First-principles data

LuVAs₂Cl₂ (space group Pm), atomically thin sheet, 1-layer by PBE+D3(BJ) → ΔH_f -0.78 eV/atom
Mn2NiZn (space group P4/mmm), (110) surface, 8.2 Å film by GGA-PBE → net magnetic moment μ 1.97 Bohr magnetons per atom
Sn₄GeSi₃ (space group Pmm2) by GGA-PBEsol → ΔH_f 0.15 eV/atom
graphite (carbon) (space group P6₃/mmc), neutral lattice vacancy (VC) (site 1 of 2), simulation box of 48 atoms by rVV10 (remark: doubtful) → net spin magnetisation per cell 0.468 μB, largest single-site spin moment (m_max) 0.060 μB
(112̄0) Zn₂SeTe surface (space group P3m1), 4.1 Å thick film by GGA-PBEsol → conduction band minimum below the vacuum level 3.06 eV
(112̄0) Ga₂CO surface (space group R3m), 8.2 Å thick film by r2SCAN meta-GGA → calculated band gap E_g 0.40 eV
tantalum tin sulfide (TaSnS₄) (space group P2/m), atomically thin sheet, 1-layer by DFT-LDA → ΔH_f -0.76 eV/atom
barium zirconium tantalum oxide (Ba₂ZrTaO₆) (space group Fm3̄m) by MACE-MPA-0 (machine-learned potential) → ΔH_f -3.19 eV/atom
Janus SnSSe (space group P3m1), atomically thin sheet, 2-layer by r²SCAN+D3(BJ) (remark: doubtful) → ionization potential 6.68 eV
In₃GaPAs₃ (space group Pmm2) by DFT-LDA → atomic volume 25.3 Å³ per atom
gold (Au) (space group I4/mmm), (100) surface plane, 8.5 Å thick film by MACE-MPA-0 (machine-learned potential) → surface energy per unit area 0.98 J/m² [measured: Au (Fm-3m): mean surface energy 1.41 J/m² (near melting point)]
Ga-Al compound Ga₂Al₅ (space group R3̄m) by GGA-PBE → density of states N(E) averaged over approximately E_F ± 0.4 eV 0.389 states/eV per atom
Al₅GaSe₄S₂, atomically thin sheet by PET-OMat-S (machine-learned potential) → mixing energy relative to isostructural Ga₃Se₂S and Al₃Se₂S sheets 0.858 meV/atom
NbWN₂Cl₂ (space group Cm), atomically thin sheet, 2-layer by DFT-LDA → energy of cleavage 0.44 J/m²
tantalum niobium carbide (Ta₃NbC₄) (space group Pm3̄m), neutral Nb vacancy defect (VNb), 32-atom simulation cell, with respect to the elemental phases by GGA-PBE (remark: doubtful) → E_f 4.19 eV
(112̄0) ferroelectric lithium tantalate surface (space group R3c), 5.1 Å thick film by GGA-PBE → calculated band gap E_g 3.92 eV [measured: bulk LiTaO3 (R3c): band gap 4.8 eV (powder, UV-vis diffuse reflectance)]
IrPd2NiGe2 (space group P4/nmm), (100) surface, 3.7 Å film by GGA-PBE → density of states N(E) averaged over approximately E_F ± 0.2 eV 0.717 states/eV per atom
(100) SnGeSi surface (space group Ima2), slab thickness 4.1 Å, H-passivated by r2SCAN meta-GGA → conduction band minimum below the vacuum level 3.01 eV
TlGa₃Ge₄Te₄ (space group Cm), atomically thin sheet, 2-layer by PBE+D3(BJ) (remark: doubtful: the gap is so narrow that the bands may be crossed or inverted) → calculated E_g^dir 0.205 eV
titanium monosulfide (TiS), (112̄0)-oriented slab, ~8 Å thick, outermost S replaced by O by r2SCAN meta-GGA (remark: doubtful) → density of states N(E) averaged over approximately E_F ± 0.2 eV 0.326 states/eV per atom
bismuth selenide (Bi₃Se₄) (space group R3̄m) by PET-OMat-S (machine-learned potential) (remark: doubtful: it includes the strain energy of another functional's geometry) → ΔH_f -0.29 eV/atom [measured: formation enthalpy -204.5 kJ/mol (powder, 298 K, EMF of concentration cells)]
D024 HfPd₃ (space group P6₃/mmc), neutral Hf vacancy defect (VHf) (site 2 of 2), Hf-rich limit, 32-atom supercell by r2SCAN meta-GGA → E_f 5.19 eV
BeGeAs₂ (space group P3m1) by GGA-PBE (remark: doubtful: it includes the strain energy of another functional's geometry) → ΔH_f -0.10 eV/atom
Li₂SnGeN₂O₂ (space group Pc) by MACE-MPA-0 (machine-learned potential) → S-wave velocity of the polycrystalline material 3.195 km/s, elastic Debye temperature θ_D 454.5 K